First-principles data

ScRh3H2 (space group R-3m) | r2SCAN | V/N 11.2 Å^3/atom
Na2SnI4 (space group P-1, No. 2) | r2SCAN | V/N 39.0 Å^3/atom
gamma-titanium monoaluminide (space group P4/mmm, No. 123) | PBEsol | V/N 15.8 Å^3/atom
tribasic barium phosphate (space group R-3m, No. 166) | r2SCAN | V/N 14.7 Å^3/atom; vs expt.: volume = 14.63 Å³/atom (300 K, diffraction)
Sn2Ta2O7 (space group I41md) | r2SCAN | V/N 13.8 Å^3/atom; vs expt.: Sn2Ta2O7 (Fd-3m): volume = 13.04 Å³/atom (diffraction)
CaCo2O4 (space group P2/m, No. 10) | r2SCAN | V/N 10.6 Å^3/atom
ZrTa5C3 (space group P31m, No. 157) | r2SCAN | V/N 14.3 Å^3/atom
MgOsH8 (space group I-42m) | r2SCAN | V/N 8.5 Å^3/atom
Y2Cu2Al (space group Cmmm, No. 65) | r2SCAN | V/N 20.2 Å^3/atom
niobium monohydride (space group Cmme, No. 67) | r2SCAN | V/N 10.4 Å^3/atom
LiRu2Sb (space group Fm-3m, No. 225) | r2SCAN | V/N 14.4 Å^3/atom
K2PdSb2 (space group Cmcm, No. 63) | r2SCAN+rVV10 | V/N 32.0 Å^3/atom
HgGa2Se2 (space group P-6m2, No. 187) | r2SCAN+rVV10 | V/N 26.1 Å^3/atom
Ni3In2Ge (space group P-6m2) | r2SCAN | V/N 15.9 Å^3/atom
MnRuAs (space group P63/mmc) | r2SCAN | V/N 14.3 Å^3/atom; vs expt.: MnRuAs (P-62m): volume = 14.76 Å³/atom (diffraction)
Li2MgH4 (space group P4122) | r2SCAN | V/N 9.8 Å^3/atom